First-principles data

r2SCAN+U run on orthorhombic perovskite VCaO3 (remark: without LO-TO splitting) finished: maximum zone-center phonon frequency (no LO-TO splitting) = 743 cm^-1
HSE run on La2Si3O9 [P63/m, hexagonal] (remark: without LO-TO splitting) finished: maximum zone-center phonon frequency (no LO-TO splitting) = 1073 cm^-1
r²SCAN run on Ga4CaO7 [C2/c, monoclinic] (remark: without LO-TO splitting) finished: maximum zone-center phonon frequency (no LO-TO splitting) = 805 cm^-1
r²SCAN run on quartz-type gallium arsenate (remark: without LO-TO splitting) finished: maximum zone-center phonon frequency (no LO-TO splitting) = 958 cm^-1
HSE run on Mo2ScO6 [P21/c, monoclinic] (remark: without LO-TO splitting) finished: maximum zone-center phonon frequency (no LO-TO splitting) = 817 cm^-1
r2SCAN+U run on NiGe(BO3)2 [R-3] (remark: without LO-TO splitting) finished: maximum zone-center phonon frequency (no LO-TO splitting) = 1253 cm^-1
r²SCAN run on Al6Sr2O11 [Pnnm, orthorhombic] (remark: without LO-TO splitting) finished: maximum zone-center phonon frequency (no LO-TO splitting) = 966 cm^-1
HSE run on HfSnO3 [Pbam] (remark: without LO-TO splitting) finished: maximum zone-center phonon frequency (no LO-TO splitting) = 802 cm^-1
HSE run on Ho2CaO4 [Fd-3m, cubic] (remark: without LO-TO splitting) finished: maximum zone-center phonon frequency (no LO-TO splitting) = 574 cm^-1
r²SCAN run on Sr2Cs3H7 [I4/mmm, tetragonal] (remark: without LO-TO splitting) finished: maximum zone-center phonon frequency (no LO-TO splitting) = 1115 cm^-1
r²SCAN run on Zr3HfO8 [I-42m, tetragonal] (remark: without LO-TO splitting) finished: maximum zone-center phonon frequency (no LO-TO splitting) = 708 cm^-1
HSE run on BaTeO3 [P21/m] (remark: without LO-TO splitting) finished: maximum zone-center phonon frequency (no LO-TO splitting) = 769 cm^-1 [expt.: highest zone-centre phonon = 750 cm⁻¹ (infrared absorption)]
r²SCAN run on CoAc3O6 [Cmc21, orthorhombic] (remark: without LO-TO splitting) finished: maximum zone-center phonon frequency (no LO-TO splitting) = 611 cm^-1
HSE run on Nb3Mg5La7BaO24 [P1, triclinic] (remark: without LO-TO splitting) finished: maximum zone-center phonon frequency (no LO-TO splitting) = 788 cm^-1
HSE run on SnMg2GeN4 [Pmn21, orthorhombic] (remark: without LO-TO splitting) finished: maximum zone-center phonon frequency (no LO-TO splitting) = 748 cm^-1
r²SCAN run on WZr3N6 [Cmc21, orthorhombic] (remark: without LO-TO splitting) finished: maximum zone-center phonon frequency (no LO-TO splitting) = 943 cm^-1
r²SCAN run on trirutile-type magnesium tantalate (remark: without LO-TO splitting) finished: maximum zone-center phonon frequency (no LO-TO splitting) = 890 cm^-1
HSE run on Ba2CaTeO6 [Fm-3m] (remark: without LO-TO splitting) finished: maximum zone-center phonon frequency (no LO-TO splitting) = 764 cm^-1 [expt.: highest zone-centre phonon = 748 cm⁻¹ (powder, Raman)]
HSE run on Pr2Te4O11 [C2/c, monoclinic] (remark: without LO-TO splitting) finished: maximum zone-center phonon frequency (no LO-TO splitting) = 813 cm^-1
r2SCAN+rVV10 run on monoclinic ferric arsenate (remark: without LO-TO splitting) finished: maximum zone-center phonon frequency (no LO-TO splitting) = 945 cm^-1
r²SCAN run on monoclinic gadolinium niobate (remark: without LO-TO splitting) finished: maximum zone-center phonon frequency (no LO-TO splitting) = 807 cm^-1
HSE run on Ga3InO6 [P-1, triclinic] (remark: without LO-TO splitting) finished: maximum zone-center phonon frequency (no LO-TO splitting) = 748 cm^-1
r²SCAN run on barium tetratitanate (BaTi4O9) [Pmmn, orthorhombic] (remark: without LO-TO splitting) finished: maximum zone-center phonon frequency (no LO-TO splitting) = 884 cm^-1 [expt.: highest zone-centre phonon = 847 cm⁻¹ (polycrystal, 295 K, Raman)]
r²SCAN run on V3K2O8 [P4bm, tetragonal] (remark: without LO-TO splitting) finished: maximum zone-center phonon frequency (no LO-TO splitting) = 1011 cm^-1 [expt.: highest zone-centre phonon = 972 cm⁻¹ (fresnoite, single crystal, polarised Raman scattering)]
r²SCAN run on BaCaO4 [P4/mmm, tetragonal] (remark: without LO-TO splitting) finished: maximum zone-center phonon frequency (no LO-TO splitting) = 943 cm^-1
r²SCAN run on BaGeTeO6 [P312, trigonal] (remark: without LO-TO splitting) finished: maximum zone-center phonon frequency (no LO-TO splitting) = 712 cm^-1
r²SCAN run on 9R perovskite barium metasilicate (remark: without LO-TO splitting) finished: maximum zone-center phonon frequency (no LO-TO splitting) = 802 cm^-1
r2SCAN+rVV10 run on marcasite-type ruthenium diarsenide [Pnnm, orthorhombic] (remark: without LO-TO splitting) finished: maximum zone-center phonon frequency (no LO-TO splitting) = 306 cm^-1
r2SCAN+U run on WMn3O6 [R-3, rhombohedral] (remark: without LO-TO splitting) finished: maximum zone-center phonon frequency (no LO-TO splitting) = 806 cm^-1
r²SCAN run on Mo2Mg4O9 [C2/c, monoclinic] (remark: without LO-TO splitting) finished: maximum zone-center phonon frequency (no LO-TO splitting) = 803 cm^-1
r2SCAN+U run on Co3Ga4P6O24 [P-1, triclinic] (remark: without LO-TO splitting) finished: maximum zone-center phonon frequency (no LO-TO splitting) = 1227 cm^-1
HSE run on MoZrO5 [C2/c, monoclinic] (remark: without LO-TO splitting) finished: maximum zone-center phonon frequency (no LO-TO splitting) = 1008 cm^-1